Computed values

PET-OMAD-S (machine-learned potential) run on YAgCu intermetallic [I4mm, No. 107] (remark: without LO-TO splitting) finished: highest zone-center phonon frequency = 192 cm⁻¹
hybrid DFT (HSE06) run on Zn2Pb3Te5 [I-4m2], on the lattice of Zn2Hg3Te5 finished: calculated smallest direct gap = 0.423 eV
DFT (r2SCAN) run on K2BiOF5 [I4mm] finished: formation energy = -2.29 eV per atom
HISS run on O [P42/mnm], at 1.5 GPa finished: largest spin moment on one atom = 0.659 μB
PET-OMat-S (machine-learned potential) run on YHfGa6 intermetallic [P4/mmm, No. 123] finished: volume = 18.6 Å³ per atom
DFT (LDA) run on hexagonal GaInO3 [P63/mmc, No. 194] finished: bulk modulus = 204 GPa
DFT (r2SCAN) run on Pb3SiGe4 [R3m, No. 160], using the Sn3SiGe4 cell parameters finished: density of states within about 0.2 eV of the Fermi level = 0.234 states/eV per atom
DFT (r2SCAN) run on γ-TeO2 [P212121], -1.2% uniaxial strain along [100] finished: lowest optical phonon at the zone centre (negative if imaginary) = 55.92 cm⁻¹, mean electronic relative permittivity = 4.613, long-wavelength refractive index (mean over directions) = 2.148 [expt.: unstrained TeO2 (P41212): refractive index = 2.35; unstrained TeO2 (alpha, tetragonal paratellurite, P41212): electronic permittivity = 5.38 (single crystal, along c, 300 K, FT-IR reflectance)]
DFT-PBEsol run on BaAu2Ga [R-3m], on the lattice of BaCu2Ga finished: resistivity at 300 K = 16.9 μΩ cm
vdW-DF3-opt2 run on Mg2YBiO6 [R3] (remark: doubtful) finished: hole mass (harmonic mean over directions) = 3.406 m_e
PET-OMat-S (machine-learned potential) run on CuGeP2 [I-42d, No. 122], +2% (001) biaxial strain (remark: without LO-TO splitting) finished: highest zone-center phonon frequency = 342 cm⁻¹
hybrid DFT (HSE06) run on KAg3ZrSe4 [P-43m], +1.6% uniaxial strain along [110], other dimensions held finished: calculated smallest direct gap = 2.818 eV, energy relative to the unstrained cell = 0.858 meV/atom, uniaxial stress, positive in tension = 0.557 GPa